{"formula": "(100) orthorhombic In4GaP5 surface", "sg": "Imm2, No. 44", "case": "t_film = 4.1 Å", "xc": "HSE06@PBE", "calculated bandgap energy [eV]": 2.38, "experiment": "bulk Ga0.2In0.8P (alloy, F-43m): band gap 1.54 eV (single crystal, 300 K, direct, absorption)"}
{"formula": "cubic AgAl5S8", "sg": "F-43m, No. 216", "case": "neutral V_Al (6-fold site), 28-atom supercell, elemental reference states", "xc": "PET-OMat-S (machine-learned potential)", "E_f [eV]": 4.92}
{"formula": "monoclinic Si3Ge3N8", "sg": "Pm, No. 6", "xc": "HSE06 hybrid DFT", "calculated bandgap energy [eV]": 4.83}
{"formula": "rhombohedral NaHFCl", "sg": "R3m, No. 160", "xc": "PET-MAD-S 1.6+D3(BJ) (machine-learned potential)", "volume per atom [Å^3/atom]": 17.1}
{"formula": "FeBr3", "sg": "R-3", "xc": "rev-vdW-DF2", "highest spin magnetic moment among all atomic sites [Bohr magnetons]": 3.725, "experiment": "ordered moment 4.9 μB (single crystal, for Fe, 4.8 K, single-crystal neutron diffraction)"}
{"formula": "RbFeCl3", "sg": "P63/mmc", "xc": "DFT (PBEsol)", "mean density of states in a window of roughly ±0.2 eV centred on EF [states/eV per atom]": 0.975, "near-EF spin polarization [%]": -100, "highest spin magnetic moment among all atomic sites [Bohr magnetons]": 3.416, "experiment": "ordered moment 2 μB (for Fe, 1.6 K, neutron powder diffraction)"}
{"formula": "orthorhombic Fe2Co2Ni", "sg": "Imm2, No. 44", "xc": "EAM (force field)", "remark": "doubtful: the cell and its end members may not have kept one structure", "formation energy referenced to the Immm phases of Fe2Ni3 and Fe2Co3 [meV atom⁻¹]": 17.99}
{"formula": "hexagonal TaMoS2Te2", "sg": "P-6m2, No. 187", "case": "I_Te, 1 of 8 replaced", "xc": "PET-MAD-S 1.6 (machine-learned potential)", "remark": "doubtful: it includes the strain energy of another functional's geometry", "ΔE_sub [eV]": -0.19}
{"formula": "(110) tetragonal NiCuAl2 surface", "sg": "P4/mmm, No. 123", "case": "t_film = 8.3 Å", "xc": "DFT (PBE)", "mean nearest-neighbour distance [Å]": 2.493, "slab thickness between the outermost nuclei [Å]": 6.377, "smallest interatomic separation [Å]": 2.412}
{"formula": "beta-FeB", "xc": "MACE-MPA-0 (machine-learned potential)", "volume per atom [Å^3/atom]": 7.8, "experiment": "volume 8.23 Å³/atom (300 K, diffraction)"}
{"formula": "monoclinic InGa2AlO6", "sg": "Cm, No. 8", "xc": "SevenNet-0 (machine-learned potential)", "volume per atom [Å^3/atom]": 11.5}
{"formula": "trigonal InGaNAs", "sg": "P3m1, No. 156", "xc": "DFT (PBE)", "remark": "doubtful: it includes the strain energy of another functional's geometry", "ΔHf [eV atom⁻¹]": -0.03}